Calculated properties

PET-OMat-S (machine-learned potential) gives In2GaAlSb4 (Cm, no. 8) a shear modulus (Hill average) of 22.10 GPa, a Young's modulus (Hill average) of 56.10 GPa, a Poisson's ratio (Hill average) of 0.269, a Vickers hardness (empirical estimate) of 3.338 GPa, a longitudinal speed of sound in a polycrystal of 3.708 km/s and a transverse speed of sound in a polycrystal of 2.084 km/s.
PET-OMAD-S (machine-learned potential) predicts that TaW3N4 (Amm2, no. 38) has a shear modulus (Hill average) of 142.4 GPa, a Young's modulus (Hill average) of 376.5 GPa, a Poisson's ratio (Hill average) of 0.322, a longitudinal speed of sound in a polycrystal of 5.823 km/s, a transverse speed of sound in a polycrystal of 2.987 km/s and an elastic Debye temperature of 458.5 K.
PBEsol+D3(BJ) predicts that GaAs has a shear modulus (Hill average) of 44.12 GPa, a Young's modulus (Hill average) of 109.9 GPa, an elastic constant C11 of 112.1 GPa, an elastic constant C12 of 51.82 GPa and an elastic constant C44 of 56.95 GPa. Measurements on it find a shear modulus of 46.6 GPa, a Young's modulus of 119 GPa (single crystal), a C11 of 119 GPa (cubic, 298 K), a C12 of 53.2 GPa and a C44 of 59.4 GPa (zincblende, single crystal, pure).
PET-OMat-S (machine-learned potential) gives NbSiC2 (P3m1, no. 156) a shear modulus (Hill average) of 47.62 GPa, a Young's modulus (Hill average) of 131.7 GPa, an elastic constant C11 of 312.9 GPa, an elastic constant C12 of 106.7 GPa, an elastic constant C13 of 120.5 GPa and an elastic constant C33 of 368.1 GPa.
PBEsol predicts that defect chalcopyrite CdGa2S4 (I-4) has a shear modulus (Hill average) of 22.67 GPa, a Young's modulus (Hill average) of 57.36 GPa, an elastic constant C11 of 59.42 GPa, an elastic constant C12 of 26.80 GPa and an elastic constant C13 of 34.14 GPa.
r2SCAN predicts that hexagonal diamond Si (P63/mmc) has a shear modulus (Hill average) of 68.39 GPa, a Young's modulus (Hill average) of 166.1 GPa, an elastic constant C11 of 199.8 GPa, an elastic constant C12 of 52.94 GPa and an elastic constant C13 of 34.98 GPa. Experiment gives Si (Fd-3m) a shear modulus of 68.1 GPa (isotropic-solid value). Experiment gives Si (phase not stated) a Young's modulus of 170 GPa (polycrystal, 298 K, polysilicon, uncertainty 10 GPa).
PET-OMAD-S+D3(BJ) (machine-learned potential) predicts that Hf3Si3N8 (P-6, no. 174) has a shear modulus (Hill average) of 43.25 GPa, a Young's modulus (Hill average) of 117.4 GPa, an elastic constant C11 of 172.9 GPa, an elastic constant C12 of 129.5 GPa, an elastic constant C13 of 73.64 GPa and an elastic constant C33 of 350.5 GPa.
PBE predicts that zinc-blende GaP (F-43m) has a shear modulus (Hill average) of 50.80 GPa, a Young's modulus (Hill average) of 124.9 GPa, an elastic constant C11 of 125.2 GPa, an elastic constant C12 of 52.78 GPa and an elastic constant C44 of 63.72 GPa. Experiment gives it a shear modulus of 56 GPa (polycrystal, 298 K), a Young's modulus of 142 GPa, a C11 of 140.5 GPa (quoted from Yogurtcu et al. 1981), a C12 of 62.53 GPa (single crystal, 300 K) and a C44 of 70.47 GPa (zincblende, single crystal, 300 K, n-type, 1-8e16 cm-3).
PET-MAD-S 1.6 (machine-learned potential) predicts that Sn2Si3Ge5 (I-4m2, no. 119) has a shear modulus (Hill average) of 35.83 GPa, a Young's modulus (Hill average) of 90.85 GPa, an elastic constant C11 of 119.0 GPa, an elastic constant C12 of 30.88 GPa, an elastic constant C13 of 46.63 GPa and an elastic constant C33 of 100.8 GPa.
PET-OMat-S (machine-learned potential) gives Ti6SeS5 (P-6m2, no. 187) a shear modulus (Hill average) of 96.88 GPa, a Young's modulus (Hill average) of 234.0 GPa, an elastic constant C11 of 206.9 GPa, an elastic constant C12 of 59.10 GPa, an elastic constant C13 of 104.9 GPa and an elastic constant C33 of 286.9 GPa.
MACE-MPA-0 (machine-learned potential) gives Ti2HfCN2 (P3m1, no. 156) a shear modulus (Hill average) of 174.6 GPa, a Young's modulus (Hill average) of 432.1 GPa, an elastic constant C11 of 505.0 GPa, an elastic constant C12 of 158.2 GPa, an elastic constant C13 of 165.9 GPa and an elastic constant C33 of 480.8 GPa.
PET-OMat-S (machine-learned potential) predicts that TiIrNi2Si8 (Cmmm) has a shear modulus (Hill average) of 60.62 GPa and a Young's modulus (Hill average) of 158.9 GPa.
PET-OMAD-S (machine-learned potential) predicts that Li2AuAgCd4 (R3m, no. 160) has a shear modulus (Hill average) of 16.18 GPa, a Young's modulus (Hill average) of 44.72 GPa, an elastic constant C11 of 114.7 GPa, an elastic constant C12 of 47.38 GPa, an elastic constant C13 of 28.56 GPa and an elastic constant C33 of 129.1 GPa.
PET-OMat-S+D3(BJ) (machine-learned potential) predicts that LuTaO4 (R-3m, no. 166) has a shear modulus (Hill average) of 117.7 GPa, a Young's modulus (Hill average) of 303.6 GPa, an elastic constant C11 of 401.6 GPa, an elastic constant C12 of 151.4 GPa, an elastic constant C13 of 183.3 GPa and an elastic constant C33 of 331.3 GPa.
PET-OMat-S (machine-learned potential) predicts that VCoSi (F-43m, no. 216) has a shear modulus (Hill average) of 95.86 GPa, a Young's modulus (Hill average) of 246.2 GPa, an elastic constant C11 of 315.4 GPa, an elastic constant C12 of 127.7 GPa, an elastic constant C44 of 97.22 GPa and a Poisson's ratio (Hill average) of 0.284.
PET-OMAD-S (machine-learned potential) gives GeSi6C7 (R3m, no. 160) a shear modulus (Hill average) of 169.5 GPa, a Young's modulus (Hill average) of 399.9 GPa, an elastic constant C11 of 456.1 GPa, an elastic constant C12 of 109.0 GPa, an elastic constant C13 of 58.93 GPa and an elastic constant C33 of 506.3 GPa.
SevenNet-l3i5 (machine-learned potential) predicts that Pb2SnTiO6 (P4/mmm, no. 123) has a shear modulus (Hill average) of 80.81 GPa, a Young's modulus (Hill average) of 206.7 GPa, an elastic constant C11 of 269.2 GPa, an elastic constant C12 of 106.1 GPa, an elastic constant C13 of 98.69 GPa and an elastic constant C33 of 258.1 GPa.
PBE predicts that rock-salt LaAs (Fm-3m) has a shear modulus (Hill average) of 40.05 GPa, a Young's modulus (Hill average) of 99.84 GPa, an elastic constant C11 of 150.7 GPa, an elastic constant C12 of 23.07 GPa and an elastic constant C44 of 29.05 GPa.
PBEsol gives Sn2SSe (P4/mmm) (on the lattice of Pb2SSe) a shear modulus (Hill average) of 27.06 GPa, a Young's modulus (Hill average) of 66.55 GPa, an elastic constant C11 of 76.94 GPa, an elastic constant C12 of 38.99 GPa, an elastic constant C13 of 8.03 GPa and an elastic constant C33 of 105.5 GPa.
PET-OMat-S (machine-learned potential) gives NbRh3 (Pm-3m) a shear modulus (Hill average) of 136.0 GPa, a Young's modulus (Hill average) of 343.1 GPa, an elastic constant C11 of 367.1 GPa, an elastic constant C12 of 176.3 GPa, an elastic constant C44 of 172.5 GPa and a Poisson's ratio (Hill average) of 0.262.
MACE-MPA-0 (machine-learned potential) predicts that MoCo2 (Fd-3m, no. 227) has a shear modulus (Hill average) of 91.62 GPa, a Young's modulus (Hill average) of 237.8 GPa, an elastic constant C11 of 311.7 GPa, an elastic constant C12 of 138.3 GPa, an elastic constant C44 of 95.07 GPa and a Poisson's ratio (Hill average) of 0.298.
LDA predicts that Cd3SeTe2 (Imm2) has a shear modulus (Hill average) of 15.61 GPa, a Young's modulus (Hill average) of 42.28 GPa, a Poisson's ratio (Hill average) of 0.354, a longitudinal speed of sound in a polycrystal of 3.423 km/s and a transverse speed of sound in a polycrystal of 1.625 km/s.
PET-OMAD-S (machine-learned potential) gives CuSbS2 (R-3m) a shear modulus (Hill average) of 21.96 GPa, a Young's modulus (Hill average) of 60.70 GPa, an elastic constant C11 of 110.2 GPa, an elastic constant C12 of 72.24 GPa, an elastic constant C13 of 71.41 GPa and an elastic constant C33 of 121.7 GPa.
PBEsol gives SnSiO4 (Cmmm, no. 65) a shear modulus (Hill average) of 128.6 GPa, a Young's modulus (Hill average) of 327.5 GPa, a Poisson's ratio (Hill average) of 0.274, a longitudinal speed of sound in a polycrystal of 8.393 km/s and a transverse speed of sound in a polycrystal of 4.683 km/s.